## orthorhombic ordered Ge0.625Si0.375 (space group Pmm2)
TPSS results
calculated Eg^dir: 0.629 eV

## monoclinic ordered Cd0.75Zn0.25S0.5Se0.5 (space group Pm)
DFT (PBEsol) results
calculated Eg^dir: 0.772 eV

## In2GaAlS6 (space group P-6m2)
hybrid DFT (HSE06) results
calculated Eg^dir: 1.421 eV

## trigonal La2MoO6 (lanthanum molybdenum oxide) (space group P-31m)
HSE06@PBE results
calculated Eg^dir: 3.451 eV
expt.: La2MoO6 (I-42m): band gap 3.65 eV (powder, absorption edge from reflection spectrum)

## orthorhombic BC2N (space group Pmm2)
DFT (r2SCAN) results
calculated Eg^dir: 2.081 eV

## Na2WO4 (space group Fd-3m), -4.5% uniaxial strain along [111]
DFT (LDA) results
calculated Eg^dir: 4.919 eV

## PbI2 (lead iodide), ultrathin sheet
DFT (r2SCAN) results
calculated Eg^dir: 3.280 eV

## GaAlAs2 (space group P3m1), -2.4% biaxial strain in the (0001) plane
GW (G0W0 from PBE) results
calculated Eg^dir: 1.756 eV

## MoSSe, ultrathin sheet, -1% biaxial strain in its plane
GFN1-xTB (tight binding) results
calculated Eg^dir: 1.489 eV

## InGa3Te4 (space group P3m1), -2% uniaxial strain along [1-100]
DFT (LDA) results
remark: doubtful: the gap is so narrow that the bands may be crossed or inverted
calculated Eg^dir: 0.287 eV

## TiPtSe4 (space group P21/m), on the lattice of SnPtSe4
DFT (r2SCAN) results
remark: doubtful: the gap is so narrow that the bands may be crossed or inverted
calculated Eg^dir: 0.192 eV

## tetragonal ordered Al0.2Ga0.8As (space group I-4)
DFT (r2SCAN) results
calculated Eg^dir: 1.282 eV
expt.: Al0.2Ga0.8As (alloy, F-43m): band gap 1.7 eV (film, host layers of quantum well solar cell)

## HfPtS4 (space group P2/m), -2.4% biaxial strain in the (100) plane
HSE06@PBE results
calculated Eg^dir: 1.716 eV

## tetragonal AlBN2 (space group P-4m2), -2.4% biaxial strain in the (001) plane
DFT (r2SCAN) results
calculated Eg^dir: 3.837 eV

## rhombohedral HfSiC2 (space group R3m), +3.38% shear strain between [11-20] and [1-100]
HSE06@PBE results
calculated Eg^dir: 2.101 eV

## monoclinic In3B5N8 (space group C2)
BLYP results
calculated Eg^dir: 2.280 eV